[PBEsol+DMFT] Rh2CuAl (P4/mmm): largest lasting moment of a d shell in the paramagnet = 0.127 μB, largest instantaneous moment of a d shell = 1.154 μB, mass enhancement of the quasiparticles = 1.170
[DFT-PBEsol] Mg2Sn3S3Se2 (R-3m): elastic constant C44 = 42.36 GPa, Poisson's ratio (Hill average) = 0.289, longitudinal speed of sound in a polycrystal = 4.646 km/s, transverse speed of sound in a polycrystal = 2.531 km/s, elastic Debye temperature = 297.5 K
[evGW0@r²SCAN] Ca4LaB3O10 (Cm), at 7.5 GPa: theoretical band gap = 7.28 eV
[GFN1-xTB (tight binding)] Ti3SSe5 (P3m1) (remark: doubtful: it relaxed to a cell whose proportions differ from the given one's by over 8%): density of states within about 0.2 eV of the Fermi level = 2.089 states/eV per atom
[DFT-PBEsol] Na2AuBr (Fm-3m): elastic constant C44 = 5.63 GPa, Poisson's ratio (Hill average) = 0.316, longitudinal speed of sound in a polycrystal = 2.609 km/s, transverse speed of sound in a polycrystal = 1.353 km/s, elastic Debye temperature = 156.9 K
[DFT-PBEsol] BaNi2Si (R-3m): lowest optical phonon at the zone centre (negative if imaginary) = 58.16 cm⁻¹, resistivity from phonons at 300 K (in the basal plane) = 13.65 μΩ cm, resistivity from phonons at 300 K (along c) = 90.48 μΩ cm, electron-phonon coupling constant λ = 0.428, electrons' mean free path at 300 K = 5.541 nm
[DFT-r2SCAN] SrCaBiSbO6 (R3) (remark: doubtful: the cell and its end members may not have kept one structure): energy of mixing from Ca2BiSbO6 and Sr2BiSbO6 in the R3 structure = 11.74 meV/atom
[HSE12s] Ta2CuCS2 (P3m1): volume = 14.6 Å³/atom
[DFT (LDA)] Ni3SnN (Pm-3m): density of states within about 0.4 eV of the Fermi level = 0.650 states/eV per atom
[vdW-DF3-opt1] MgCaTe2 (P4/mmm): volume = 28.7 Å³/atom
[DFT-r2SCAN] gallium antimonide (R-3m): lattice constant a = 4.344 Å, lattice constant c = 21.34 Å, density = 5.468 g/cm³, mean distance to the nearest neighbour = 2.566 Å, shortest distance from Ga to its first shell of neighbours = 2.464 Å, longest distance from Ga to its first shell of neighbours = 2.668 Å; vs observed: GaSb (sphalerite, F-43m): density = 5.619 g/cm³
[DFT-HSE06] In3AlP3Sb (R3m): theoretical smallest direct gap = 0.176 eV
[RPA@r²SCAN] YCo2NiB (P4/mmm): energy of formation = -0.30 eV/atom
[DFT-PBEsol] kesterite Cu2ZnSnSe4 (I-4), -2% uniaxial strain along [001]: volume = 22.5 Å³/atom; vs observed: unstrained Cu2ZnSnSe4 (I-42m): volume = 22.93 Å³/atom (diffraction)
[DFT-r2SCAN] BaZnGa (P-6m2): density of states within about 0.2 eV of the Fermi level = 0.818 states/eV per atom, mean Fermi velocity = 4.051 10⁵ m/s, Drude plasma energy (mean over directions) = 4.338 eV, Drude plasma energy (in the basal plane) = 5.202 eV, Drude plasma energy (along c) = 1.529 eV, resistivity times mean free path, ρλ (mean over directions) = 15.62 10⁻¹⁶ Ω m²
[r²SCAN+rVV10] Cu2Ge2STe3 (R3m): theoretical band gap = 0.00 eV
[r²SCAN+rVV10] V3S2 (I4/mmm), at 1.5 GPa: density of states within about 0.2 eV of the Fermi level = 0.661 states/eV per atom
[vdW-DF2] hafnium(IV) nitride (C2/m), -2.25% biaxial strain in the (001) plane: volume = 13.4 Å³/atom; vs observed: unstrained Hf3N4 (I-43d): volume = 10.75 Å³/atom (diffraction)
[DFT-r2SCAN] Cu5Si (R32): resistivity from phonons at 300 K (in the basal plane) = 8.006 μΩ cm, resistivity from phonons at 300 K (along c) = 7.364 μΩ cm, electron-phonon coupling constant λ = 0.313, electrons' mean free path at 300 K = 14.22 nm
[MACE-MPA-0 (machine-learned potential)] YBi3O4Se2 (Amm2): volume = 19.0 Å³/atom
[WC] Ba2SnF6 (Immm): theoretical band gap = 3.97 eV
[HSE06+D3(BJ)] Nb4C2SeSTe2 (Cm), +0.5% biaxial strain in the (100) plane: volume = 16.8 Å³/atom
[PET-MAD-S 1.6 (machine-learned potential)] Au2CaSnS3Te (Cm): bulk modulus = 34 GPa
[DFT (LDA)] Ca3S2BrCl (Cm) (remark: doubtful): hole mass (harmonic mean over directions) = 1.077 m_e